Within mBEEF, Ba₂AgLiTe₂F₂ [P4̄m2] (+6.75% shear strain between [001] and [100]) is found to have a computed direct gap Eg,dir of 2.531 eV.
KAgC2N2 [R-3m] (-3% uniaxial strain along [1-100]) was studied in AM05, where its computed direct gap Eg,dir equals 3.574 eV.
Within GGA-PBEsol, Ga₄AlPN₆ [R3] (on the lattice of Ga4AlBN6) is found to have a computed direct gap Eg,dir of 1.689 eV.
Within HSE, Cu2HgSiSeTe3 [Cm] (+1% biaxial strain in the (100) plane) is found to have a computed direct gap Eg,dir of 0.702 eV.
Within vdW-DF3-opt2, SrZnBiH [P3m1] is found to have a computed direct gap Eg,dir of 0.422 eV.
Within HSE, CsSrBi [P4/nmm] (at 3 GPa) is found to have a computed direct gap Eg,dir of 1.723 eV, a hole effective mass mh* harmonically averaged over directions of 0.791 m₀ and a median optical transition energy E_med of 4.082 eV.
Within LDA, Ga₂Al₂NP₃ [Cm] (+2% biaxial strain in the (100) plane, other dimensions held) is found to have a computed direct gap Eg,dir of 0.372 eV.
Mo₃S₅Se [R3] was studied in GW (G₀W₀@r2SCAN), where its computed direct gap Eg,dir equals 0.927 eV.
C₁₂H₁₂N₂Te₂ [P1̄] (at 2 GPa) was studied in RS-DDH, where its computed direct gap Eg,dir equals 2.722 eV.
Within TPSSh, MgZn₃STe₃ [Amm2] (-2% uniaxial strain along [100]) is found to have a computed direct gap Eg,dir of 1.201 eV.
In the lab, unstrained TiO2 (anatase, I41/amd) shows a smallest direct gap of 3.98 eV (experiment quoted from earlier work). Within r²SCAN, ramsdellite TiO₂ (+3% uniaxial strain along [010], other dimensions held) is found to have a computed direct gap Eg,dir of 2.958 eV.
Ga₂Al₂AsSb₃ [Fmm2] was studied in GGA-PBEsol, where its computed direct gap Eg,dir equals 0.482 eV.
LaCdPO [R3̄m] was studied in r²SCAN, where its computed direct gap Eg,dir equals 1.692 eV.
Within DSH, K₂UO₄ [I4/mmm] (+3% biaxial strain in the (100) plane) is found to have a computed direct gap Eg,dir of 6.318 eV.
Within HSE, BaSr3SeTe3 [Amm2] (-2% biaxial strain in the (010) plane) is found to have a computed direct gap Eg,dir of 2.369 eV, a hole effective mass mh* harmonically averaged over directions of 0.415 m₀, an E_strained − E_unstrained of 9.229 meV per atom and a mean in-plane stress σ∥ (positive = tensile) of -2.066 GPa.
Ag₆Si₂O₇ [C2/m] was studied in GW (G₀W₀@r2SCAN), where its computed direct gap Eg,dir equals 1.407 eV.
As measured, unstrained Sr3Al2O6 (Pa-3) has a band gap of 6.3 eV. Within LDA, Sr3Al2O6 [I4/mmm] (-1.2% biaxial strain in the (100) plane) is found to have a computed direct gap Eg,dir of 2.230 eV.
SnMgSe₂ [Pmc2₁] (on the lattice of PbMgSe2) was studied in DD-r2SCANH, where its computed direct gap Eg,dir equals 2.624 eV.
Within PBE0, YZnPSe [R3̄m] is found to have a computed direct gap Eg,dir of 2.340 eV.
KOsAlH₆ [P312] was studied in HSEsol, where its computed direct gap Eg,dir equals 3.551 eV.
When unstrained K3Li2Nb5O15 (P4bm) is measured, the band gap is 3.2 eV (298 K). K3Li2Nb5O15 [P4/mbm] (+3% biaxial strain in the (110) plane) was studied in HISS, where its computed direct gap Eg,dir equals 4.155 eV.
KLiTlSb [R3m] was studied in r²SCAN, where its computed direct gap Eg,dir equals 1.221 eV.
Within MS0, BiSbO₄ [I4₁/amd] is found to have a computed direct gap Eg,dir of 2.574 eV.
Within DD-RSH-CAM, In2Si2O7 [C2/m] (-1.5% biaxial strain in the (010) plane) is found to have a computed direct gap Eg,dir of 6.681 eV.